Computed values

Compound  Symmetry  System  Functional  Mean atomic volume [Å³ per atom]  measured
Ga2Al2BaO7  P63/m  under an applied pressure of 1.5 GPa  r²SCAN  12.1  -
1T-platinum disulfide  P-3m1  +2% isotropic strain within the (10-10) plane  DFT-LDA  17.1  unstrained PtS2 (P-3m1): volume = 18.26 Å³/atom (diffraction)